Calculated properties

[SevenNet-0 (machine-learned potential)] rock-salt HfN in Fm-3m, -3% uniaxial strain along [001], other dimensions held (remark: without LO-TO splitting): highest-frequency Γ mode without LO–TO splitting = 415 cm-1
[GFN1-xTB (tight binding)] InGa3AlAs5 (indium gallium aluminum arsenide) in R3m (remark: without LO-TO splitting): highest-frequency Γ mode without LO–TO splitting = 336 cm-1
[GGA-PBEsol] B2NAs in R3m (remark: without LO-TO splitting): highest-frequency Γ mode without LO–TO splitting = 975 cm-1
[PET-OMat-S (machine-learned potential)] Cu2PI in R-3m (remark: without LO-TO splitting): highest-frequency Γ mode without LO–TO splitting = 216 cm-1
[GGA-PBE] Cs2SiF6 in Fm-3m (remark: without LO-TO splitting): highest-frequency Γ mode without LO–TO splitting = 678 cm-1 [expt.: highest zone-centre phonon = 723 cm⁻¹ (powder, infrared absorption in Nujol mull)]
[vdW-DF-cx] β-GaSe, -0.8% (0001) biaxial strain (remark: without LO-TO splitting): highest-frequency Γ mode without LO–TO splitting = 308 cm-1 [expt.: unstrained GaSe (hexagonal layered (beta), P63/mmc): highest zone-centre phonon = 306.4 cm⁻¹ (single crystal, Raman scattering)]
[r2SCAN+rVV10] Zr4S2Se3Te3 in P3m1 (remark: without LO-TO splitting): highest-frequency Γ mode without LO–TO splitting = 315 cm-1
[GGA-PBE] Sn3Ge3As8 in R3 (remark: without LO-TO splitting): highest-frequency Γ mode without LO–TO splitting = 243 cm-1
[PET-OMAD-S (machine-learned potential)] InGa4N5 (indium gallium nitride) in R3m (remark: without LO-TO splitting): highest-frequency Γ mode without LO–TO splitting = 707 cm-1
[r²SCAN] ZrTa2C3 (zirconium tantalum carbide) in P-3m1, uniaxially strained by +2.4% along [0001], zero transverse strain (remark: without LO-TO splitting): highest-frequency Γ mode without LO–TO splitting = 635 cm-1
[PET-MAD-S 1.6 (machine-learned potential)] Zr4HgGeC2 in P-6m2 (remark: without LO-TO splitting): highest-frequency Γ mode without LO–TO splitting = 547 cm-1
[GGA-PBE] Al2SeS, nanosheet (remark: without LO-TO splitting): highest-frequency Γ mode without LO–TO splitting = 466 cm-1